Calculated properties

- SbO(AsO4) (space group P212121, No. 19): r2SCAN modulus of rigidity (G) 46 GPa, E 112 GPa
- Zr4Ta2C5 (space group C2/m, No. 12): r2SCAN volume per atom 13.4 Å^3/atom
- B2 GdZn: r2SCAN mean E_vac for a set of vacancies 1.45 eV
- BiIn3Te2 (space group P-3m1, No. 164): r2SCAN+rVV10 magnetic moment per atom 0.00 μB per atom
- NbGe2 (space group P6222), no spin: r2SCAN density ρ 8.15 g cm⁻³, cohesive energy of the solid 5.06 eV/atom, DOS at E_F 0.471 per eV per atom; vs measured: NbGe2 (CrSi2 type, P6222): density = 8.2 g/cm³ (x-ray density)
- CoNiSi2 (space group P21/m), (011) surface: the study of adsorption in HSE06 (starting from r2SCAN's structures) E_ads(H) from HSE06 -0.51 eV, ΔE_ads(CH3) at the HSE06 level -0.19 eV, HSE06 adsorption energy difference E_ads(H) − E_ads(CH3) -0.32 eV
- β-gallium selenide: optB86b-vdW volume per atom 25.0 Å^3/atom; vs measured: volume = 24.24 Å³/atom (diffraction)
- La12Ni6Ga (space group Im-3, No. 204): r2SCAN bulk modulus B_0 40 GPa